DFT results

- TiAu₄ (I4/m), under biaxial strain of +2.4% in the (110) plane: DFT-LDA theoretical electronic band gap 0.00 eV
- TiTa2Ge6 (C222): SevenNet-0 (machine-learned potential) formation enthalpy -0.33 eV per atom
- Mg₄Zn₂S₄TeSe (Cm), +1.5% [001]/[010] shear strain: DFT (PBEsol) lowest optical phonon frequency at Γ (imaginary shown as negative) 56.95 cm⁻¹
- Ir₃Pb₂Al (P4/mmm): DFT (PBEsol) formation enthalpy 0.12 eV per atom
- SrScInO₄ (Cmc2₁): r2SCAN meta-GGA (remark: doubtful) hole effective mass (harmonic mean over directions) 2.360 m₀
- Ta3NbSb4O4 (P1): optPBE-vdW formation enthalpy -1.17 eV per atom
- ordered Zn₀.₇₅Hg₀.₂₅S₀.₂₅Se₀.₅Te₀.₂₅ (Pmm2): PET-OMAD-S (machine-learned potential) isotropic aggregate VS 1.942 km s⁻¹, Debye temperature ΘD from the average sound velocity 223.5 K
- ordered Ga₀.₂₅Al₀.₇₅P₀.₇₅Sb₀.₂₅ (Pmm2): DFT-LDA average volume per atom 21.8 Å3/atom
- Ba₂SrCu₆Al₃ (C2/m): HSE06 hybrid DFT average volume per atom 22.9 Å3/atom
- cubic double perovskite barium zinc tungstate: PET-OMAD-S (machine-learned potential) average volume per atom 13.3 Å3/atom [experiment: volume 13.37 Å³/atom (diffraction)]
- C₄Nb₇Mo (P3m1): r2SCAN meta-GGA formation enthalpy -0.56 eV per atom
- MoMnFeAl (P4mm), under biaxial strain of +1.2% in the (100) plane: DFT-LDA average volume per atom 12.1 Å3/atom